- MnP-type PtSi: PET-OMat-S (machine-learned potential) formation energy -0.7 eV/atom; vs experiment: formation enthalpy -120 kJ/mol, or -0.62 eV/atom (298.15 K)
- ordered Ge0.5Si2.5N4 (I-4, No. 82), neutral Ge-on-Si antisite (Ge_Si) (site 2 of 2), 28-atom simulation cell: RPBE theoretical widest gap near the Fermi level 3.885 eV, theoretical gap between filled and empty levels 3.885 eV
- In2GaSb3 (I-4m2, No. 119): PBE lattice constant a 4.582 Å, lattice constant c 19.43 Å, density 5.412 g/cm³, mean distance to the nearest neighbour 2.786 Å, shortest distance between two atoms 2.730 Å
- LiGaO2(001) (P41212, No. 92), 4.8 Å thick film: HSE06@PBE ionization energy 7.4 eV
- ZnNi3O4 (Pm-3m, No. 221): LDA (VWN) (remark: not the ground state) net magnetic moment 0.0 μB/atom
- Ta4Nb2N3 (Cm, No. 8): MACE-MPA-0 (machine-learned potential) volume 14 Å³/atom
- tetragonal chalcocite (Cu2S), (001) slab, 13.0 Å thick film: HSE06 theoretical band gap 2.1 eV; vs experiment: bulk Cu2S (P21/c): band gap 1.2 eV (indirect)
- InAl2P2As (P3m1, No. 156): r²SCAN0 theoretical widest gap near the Fermi level 3.141 eV, theoretical gap between filled and empty levels 3.141 eV
- Sc2BC2, (110)-cut slab, thickness: approx. 9 Å: PBE lattice constant a 4.710 Å, lattice constant b 10.67 Å, mean distance to the nearest neighbour 1.774 Å, height between the outermost atoms 7.184 Å
- Ni2InSb (Pmn21), (100) surface, 5.7 Å film: PBE surface energy 1.1 J/m2
- rhombohedral InSe, neutral In-on-Se antisite (In_Se) (site 2 of 2), In-rich case, periodic cell with 28 atoms: PBE+D3 (remark: doubtful: it includes the strain energy of another functional's geometry) formation energy 1.6 eV
- LiCuO(110) (I4/mmm, No. 139), 12.0 Å thick film: RPBE ionization energy 3.8 eV
- ZnInAlO4(11-20) (R3m, No. 160), 4.9 Å thick film: r²SCAN+D3(BJ) surface energy 1.6 J/m2
- PtPdSe4 (P21/c, No. 14), neutral Pd-on-Pt antisite (Pd_Pt), 24-site supercell, all Δμ = 0 relative to the elemental phases: PBE (remark: doubtful: it includes the strain energy of another functional's geometry) formation energy 0.0 eV
- beta-Si3N4(0001), 7.3 Å thick film: PBE surface energy 2.7 J/m2; vs experiment: Si3N4 (phase not stated): mean surface energy 1.8 J/m² (powder, clean, not oxidised)
- CeSnO4 (I41/amd): SevenNet-l3i5 (machine-learned potential) volume 15 Å³/atom
- Ti2HfCN2 (P-3m1, No. 164): LDA formation energy -1.8 eV/atom
- Mg2Zn2Cd2SSe5 (P3m1): PET-OMAD-S (machine-learned potential) elastic constant C44 13.95 GPa, highest zone-centre vibration of the computed cell 315.2 cm⁻¹, energy of mixing from Mg2Zn4SSe5 and Mg2Cd4SSe5 in the P3m1 structure 18.12 meV/atom
- alpha-GeSe (Pnma), sheet, 3 layers: r²SCAN+rVV10 theoretical smallest direct gap 1.111 eV; vs experiment: GeSe (Pnma): smallest direct gap 1.52 eV (nanostructure, 4 layers, diffuse reflectance)
- ordered Sn0.5Si0.5O2 (Pc, No. 7): PW91 theoretical band gap 2.9 eV
- Al4HfZrC5 (R3m), neutral Al vacancy (site 1 of 4), 33-atom cell: PBEsol (remark: doubtful) density of states within about 0.4 eV of the Fermi level 0.289 states/eV per atom
- ScV4N5(101) (P4/mmm, No. 123), 8.5 Å thick film: PBE (remark: doubtful: the cells may differ in a second way, such as a distortion that only some of them made, so their differences needn't come from the stated change) surface energy -0.3 J/m2
- ordered Sc0.5In0.5N (R-3m, No. 166), Mg-on-In substitution (Mg_In), biaxially strained by -2% in the (0001) plane ({111} in cubic notation), substituted fraction 1/7: r²SCAN+rVV10 (remark: doubtful: it includes the strain energy of another functional's geometry) substitution energy -1.2 eV
- NaCl-type InP(001), 11.1 Å thick film: PBE work function 4.6 eV; vs experiment: InP (F-43m): work function 4.8 eV